KEuPSe4 (space group P2_1/m) was studied in r2SCAN+rVV10, where its Eu spin moment equals 6.83 μB.
Ga2Sn2S5 (space group Pna21) was studied in rev-vdW-DF2, where its length of lattice vector a equals 12.462 Å, its lattice parameter b equals 6.251 Å and its lattice constant c equals 10.927 Å. Measurements on it find a = 12.41, b = 6.22, c = 10.88 Å (diffraction, on the paper's own axes).
Bi4GeTe7 (space group P-3m1) was studied in PBE, where its length of lattice vector a equals 4.410 Å and its lattice constant c equals 24.923 Å. In the lab, it shows a = 4.352, c = 23.925 Å (hexagonal).
FeOCl (space group Pmmn) was studied in r2SCAN+U+rVV10, where its compression modulus equals 44 GPa. When it is measured, the bulk modulus is 45 GPa (FeOCl type, 6 K, XRD equation of state).
Within PBE+U, tetragonal lead(II) tungstate (remark: of the electrons alone, at long wavelengths) is found to have a refractive index n of 2.17 and a birefringence δ of 0.0627. When it is measured, the refractive index is 2.3 (single crystal) and the size of the birefringence is 0.08 (stolzite, at 589 nm).
lawsonite (CaAl2Si2O7(OH)2·H2O) (space group Cmcm) was studied in MS2, where its length of lattice vector a equals 5.833 Å, its lattice parameter b equals 8.817 Å and its lattice constant c equals 13.123 Å. When it is measured, a = 5.847, b = 8.79, c = 13.128 Å (295 K, diffraction, on the paper's own axes).
antifluorite rubidium sulphide (space group Fm-3m) was studied in revPBE, where its volume equals 42 Å^3/atom. Measurements on it find a volume of 37.31 Å³/atom (diffraction).
Tl2Hg3Se4 (space group C2/c) was studied in r²SCAN, where its volume equals 29 Å^3/atom. Experimentally, Tl2Hg3Se4 (C2/c) has a volume of 27.26 Å³/atom (293 K, diffraction).
TlHgCl3 (space group Pnma) was studied in PBE (remark: it relaxed far from the starting structure), where its formation energy equals -0.8 eV atom⁻¹.
Within rVV10, chalcopyrite-type zinc silicon phosphide is found to have a formation energy of -0.3 eV atom⁻¹. Experiment gives it a formation enthalpy of -123.9 kJ/mol.
alpha-lithium iridate was studied in LAK, where its Ir spin moment equals 0.53 μB. In the lab, Li2IrO3 (C2/m) shows an ordered moment of 0.4 μB (for Ir, 5.9 K, neutron powder diffraction).
Within BEEF-vdW, alpha-phosphorus sesquisulfide (space group Pnma) is found to have a length of lattice vector a of 11.376 Å, a lattice parameter b of 10.341 Å and a lattice constant c of 14.411 Å. In experiments on it, a = 10.456, b = 9.548, c = 13.625 Å (diffraction, on the paper's own axes).
Within r2SCAN+D3, K3Ta2AsSe11 (space group Cc) is found to have a length of lattice vector a of 14.898 Å, a lattice parameter b of 12.869 Å, a lattice constant c of 9.942 Å and a lattice angle β of 100.67 deg.
spinel MnV2O4 was studied in rVV10, where its compression modulus equals 171 GPa.
Within B3LYP, rhombohedral gallium trifluoride is found to have a calculated minimum direct band gap of 7.39 eV. In experiments on it, the band gap is 9.8 eV.
Within r²SCAN, Na2ZnSn2S6 (space group Fdd2) is found to have a cohesive energy per atom of 3.37 eV atom⁻¹.